DD-r²SCANH run on Ba2CaWO6 in C2/m finished: calculated band gap = 5.28 eV; vs expt.: Ba2CaWO6 (I4/m): band gap 3.6 eV (powder, diffuse reflectance)
HSE12s run on In7Zn2 in P-31m finished: calculated band gap = 0.00 eV
HSE06 run on Ga7N3Sb4 in R3 finished: calculated smallest direct gap = 0.806 eV
HISS run on Cd3MoN4 in Pmn2_1 finished: electron effective mass = 1.11 electron masses